1. orthorhombic In2GaSb3 (#44): DFT-PBEsol heat of formation -0.08 eV per atom
2. orthorhombic iron(III) niobate (#63): MACE-MPA-0 (machine-learned potential) (remark: without LO-TO splitting) highest optical phonon frequency at Γ 845 cm⁻¹ [experiment: FeNbO4 (monoclinic, ordered wolframite type, P2/c): highest zone-centre phonon = 818 cm⁻¹ (powder, Raman)]
3. CoGe (Pnma): DFT-r2SCAN (remark: doubtful: it includes the strain energy of another functional's geometry) heat of formation -0.08 eV per atom
4. half-Heusler titanium cobalt antimonide, +1.2% uniaxial strain along [110]: PET-MAD-S 1.6+D3(BJ) (machine-learned potential) strain-induced change in total energy 1.474 meV per atom, uniaxial stress (tension positive) 2.404 GPa
5. hexagonal ordered Cd0.5Zn0.5O (#187): DFT-PBE mean density of states in a window of roughly ±0.2 eV centred on E_F 0.020 states/eV per atom
6. trigonal Ga2AlSb3 (#156): GW (G0W0 from PBE) computed bandgap 0.86 eV
7. monoclinic tin dioxide (#5), +1% biaxial strain in the (001) plane: DFT-PBEsol a-axis lattice constant 8.784 Å, unit-cell edge length b 14.27 Å, unit cell dimension c 5.705 Å, mass per unit volume 3.071 g/cc, mean nearest-neighbor separation 1.949 Å, min. O–1NN distance 1.939 Å [experiment: unstrained SnO2 (tetragonal, P42/mnm): density = 7 g/cm³]
8. Si2GeO6 (C222), +1.6% uniaxial strain along [100]: PET-OMat-S+D3(BJ) (machine-learned potential) strain-induced change in total energy 1.373 meV per atom, uniaxial stress (tension positive) 1.889 GPa